DFT results

Compound  Space group  System  experimental value  Functional  Remark  Result
Hg$_{2}$Mg  -  (001)-cut slab, thickness ≈ 14 Å, indices referred to the ordered cell, Ag substituted for the outermost Hg  -  vdW-DF-C09  -  average DOS within approximately ±0.2 eV of the Fermi level 0.374 states/eV per atom
HfMoN$_{2}$(11$\bar{2}$0)  P$\bar{6}$m2, No. 187  8.9 Å thin film  -  PBEsol  -  surface formation energy 1.69 J m-2
HfSiC2  R3m  (11-20) surface, 5.0 Å film  -  PBE  -  ionization potential (IP) 3.68 eV
CdPb$_{3}$Rh$_{2}$  Fmm2, No. 42  -  -  SCAN  -  average DOS within approximately ±0.4 eV of the Fermi level 0.523 states/eV per atom
CoIn$_{2}$Na$_{3}$O$_{6}$(0 1 0)  C2/m, No. 12  4.7 Å thin film  -  MACE-MPA-0 (machine-learned potential)  -  surface formation energy 1.27 J m-2
Li$_{2}$MgO$_{4}$Zr  I$\bar{4}$m2, No. 119  -  -  rigid-ion Morse (force field)  -  cell volume per atom 9.9 Å³ per atom
N$_{6}$TaW$_{5}$  P3m1, No. 156  point defect $\mathrm{O_{N}}$ (site 1 of 6), doped with 5.56% oxygen  -  r²SCAN  -  average DOS within approximately ±0.4 eV of the Fermi level 0.629 states/eV per atom
ordered In$_{0.5}$Al$_{0.5}$As$_{0.5}$Sb$_{0.5}$(11$\bar{2}$0)  P3m1, No. 156  6.5 Å thin film  -  LDA  doubtful: it includes the strain energy of another functional's geometry  surface formation energy 0.66 J m-2
IrO$_{5}$W  Amm2, No. 38  point defect $\mathrm{Mo_{W}}$, site fraction 1/4  -  PBE  -  average DOS within approximately ±0.4 eV of the Fermi level 0.308 states/eV per atom
Hg2STe  R3m  (11-20) surface, 8.8 Å film  -  PBEsol  -  ionization potential (IP) 5.16 eV
Li$_{2}$O$_{4}$VW  P$\bar{1}$, No. 2  -  -  PBEsol  -  average DOS within approximately ±0.4 eV of the Fermi level 0.353 states/eV per atom
Al$_{5}$InN$_{6}$  P3m1, No. 156  point defect $\mathrm{Ge_{Al}}$ (site 1 of 5), doped with 6.67% germanium  -  PBEsol  -  cell length a 3.171 angstrom; c-axis length 15.68 angstrom; average distance from the dopant site to its 4 nearest neighbors 1.901 angstrom; change in cell volume per atom 1.222 %
Al$_{3}$Ga$_{2}$In$_{3}$NP$_{7}$  Cm, No. 8  -  -  r²SCAN  -  theoretical band gap E$_{g}$ 0.32 eV
alpha-CuInSe$_{2}$(1 1 0)  -  4.1 Å thin film  -  r²SCAN  -  ⟨d$_{NN}$⟩ 2.438 angstrom; extent of the slab's atomic coordinates along the surface normal 2.712 angstrom; minimum distance between any two atoms 2.329 angstrom
SnPtSe4  P2/c  sheet, 2 layers  -  rev-vdW-DF2  -  ionization potential (IP) 5.86 eV
beta-N$_{4}$Si$_{3}$(0001)  P6$_{3}$/m, No. 176  4.4 Å thin film  N4Si3 (amorphous): electron affinity 2 eV  PW91  -  electron affinity (EA) 4.71 eV
C$_{8}$Cs(10$\bar{1}$0)  P6/mmm, No. 191  17.2 Å thin film  -  PBEsol  -  surface formation energy 2.60 J m-2
ordered Sc$_{0.5}$In$_{0.5}$N  P3m1, No. 156  -  -  r²SCAN  -  theoretical band gap E$_{g}$ 1.79 eV
GeN$_{2}$OSi  Cc, No. 9  -  -  LDA  doubtful: it includes the strain energy of another functional's geometry  formation enthalpy -1.44 eV per atom
Ga$_{3}$Pt$_{2}$(0001)  P$\bar{3}$m1, No. 164  5.3 Å thin film  -  PBE  doubtful: it includes the strain energy of another functional's geometry  surface formation energy 0.89 J m-2
S$_{3}$Sc$_{2}$(0 1 0)  C2/m, No. 12  10.9 Å thin film  S3Sc2 (Fddd): optical gap 2.53 eV (at an unstated temperature, by diffuse reflectance, on a powder)  r2SCAN+rVV10  -  theoretical band gap E$_{g}$ 1.74 eV
ordered Cd$_{0.5}$Mg$_{0.25}$Zn$_{0.25}$Se  Pm, No. 6  -  -  PET-OMat-S (machine-learned potential)  -  Voigt–Reuss–Hill shear modulus 17.33 GPa; VRH Young's modulus 46.24 GPa; max. Γ phonon freq. (computed cell) 275.3 cm-1; ΔH$_{mix}$ relative to CdZnSe$_{2}$ (Pmc21) and CdMgSe$_{2}$ (Pmc21) 3.334 meV atom⁻¹; Voigt-Reuss-Hill Poisson ratio ν$_{VRH}$ 0.334; v$_{L}$ (polycrystal) 3.824 km s⁻¹
Al$_{3}$AsBi$_{3}$In(0 1 0)  Cm, No. 8  11.1 Å thin film  -  PBEsol  -  ⟨d$_{NN}$⟩ 2.625 angstrom; extent of the slab's atomic coordinates along the surface normal 9.926 angstrom; minimum distance between any two atoms 2.439 angstrom
cubic NZr(0 0 1)  -  9.1 Å thin film  -  r2SCAN+rVV10  doubtful: it includes the strain energy of another functional's geometry  surface formation energy 1.90 J m-2